Within PET-MAD-S 1.6 (machine-learned potential), hexagonal cesium bismuthide (P63/mmc) is found to have a formation energy of -0.50 eV/atom.
HfCo5 (Cmmm) was studied in HSE06 (remark: doubtful: it includes the strain energy of another functional's geometry), where its formation energy equals -0.10 eV/atom.
Within MACE-MPA-0 (machine-learned potential), orthorhombic Zr2Nb2AlGa (Imma) is found to have a formation energy of -0.37 eV/atom.
Within PET-OMat-S (machine-learned potential), monoclinic Nb6Mo (C2/m) is found to have a formation energy of -0.03 eV/atom.
monoclinic Ga3In3P2Sb4 (Cm) was studied in r²SCAN, where its formation energy equals -0.24 eV/atom.
Within PBEsol, trigonal MgZn3SeTe3 (P3m1) is found to have a formation energy of -0.53 eV/atom.
monoclinic CoPt3Fe4 (C2/m) was studied in r²SCAN, where its formation energy equals -0.14 eV/atom.
Within PBEsol+D3(BJ), monoclinic Cd2SnSe3S (Cm) (remark: doubtful: it includes the strain energy of another functional's geometry) is found to have a formation energy of -0.40 eV/atom.
monoclinic Sc5HfN6 (C2/m) was studied in HSE06 (remark: doubtful: it includes the strain energy of another functional's geometry), where its formation energy equals -2.14 eV/atom.
Within PET-OMAD-S+D3(BJ) (machine-learned potential), tetragonal silver indium telluride (I-42d) is found to have a formation energy of -0.10 eV/atom. In experiments on it, the formation enthalpy is -115 kJ/mol (at 298 K, by electromotive force measurements).
tetragonal YRh2GeP (I4mm) was studied in HSE06, where its formation energy equals -1.23 eV/atom.
Within PBEsol, W2RuCo5 (Amm2) is found to have a formation energy of -0.10 eV/atom.
Within PBEsol, tetragonal Ga2BiSb (P-4m2) (P-4m2 site ordering, fraction of unlike pairs = 33%) is found to have a formation energy of -0.04 eV/atom.
Within RPA@PBEsol, tetragonal HfMoN2 (P4/mmm) (remark: doubtful: it includes the strain energy of another functional's geometry) is found to have a formation energy of -0.92 eV/atom.
Within BEEF-vdW, RuAgCo2Al4 (I4/mmm) is found to have a formation energy of -0.45 eV/atom.
Within HSE06, rhombohedral ZnInSbTe (R3m) (remark: doubtful: it includes the strain energy of another functional's geometry) is found to have a formation energy of -0.38 eV/atom.
Within r2SCAN+rVV10, orthorhombic AlB4N3P2 (Fmm2) is found to have a formation energy of -0.44 eV/atom.
Hg3Cu7 (C2/m) was studied in PET-MAD-S 1.6 (machine-learned potential), where its formation energy equals 0.15 eV/atom.
trigonal Ga3SbAs4 (P3m1) was studied in LDA, where its formation energy equals -0.09 eV/atom.
tetragonal BaLaTi2C5 (P4/mmm) was studied in HSE06 (remark: doubtful: it includes the strain energy of another functional's geometry), where its formation energy equals 0.50 eV/atom.
trigonal Hf2TiS2Se4 (P-3m1) was studied in TPSS (remark: doubtful: it includes the strain energy of another functional's geometry), where its formation energy equals -1.33 eV/atom.
tetragonal strontium hafnium sulfide (I4/mcm) was studied in HSE06, where its formation energy equals -1.93 eV/atom.
tetragonal CaNi2Sb2 (I4/mmm) was studied in r²SCAN, where its formation energy equals -0.53 eV/atom.
Within r2SCAN-L, monoclinic P4Se2S3 (C2/c) (remark: doubtful: it includes the strain energy of another functional's geometry) is found to have a formation energy of -0.03 eV/atom.
rhombohedral CdGeCl6 (R-3) was studied in mBEEF, where its formation energy equals -0.96 eV/atom.
Within MACE-MPA-0 (machine-learned potential), hexagonal K2AgAuTe2 (P-6m2) is found to have a formation energy of -0.69 eV/atom.
cubic Y6Al2O (Fm-3m) was studied in HSE06 (remark: doubtful: it includes the strain energy of another functional's geometry), where its formation energy equals -0.85 eV/atom.
orthorhombic HfTi3C2N2 (Pmmm) was studied in MACE-MPA-0 (machine-learned potential), where its formation energy equals -1.36 eV/atom.
Within mBEEF, monoclinic HfZrTiTe6 (Cm) (remark: doubtful: it includes the strain energy of another functional's geometry) is found to have a formation energy of -0.85 eV/atom.
Within MS-PBEl, cubic NaRa2ReO6 (Fm-3m) is found to have a formation energy of -2.17 eV/atom.
Within r²SCAN, tetragonal ScHf4Tl5 (P4/mmm) (remark: doubtful: it includes the strain energy of another functional's geometry) is found to have a formation energy of -0.01 eV/atom.
trigonal Hf3SSe3Te2 (P3m1) was studied in r2SCAN+rVV10, where its formation energy equals -1.40 eV/atom.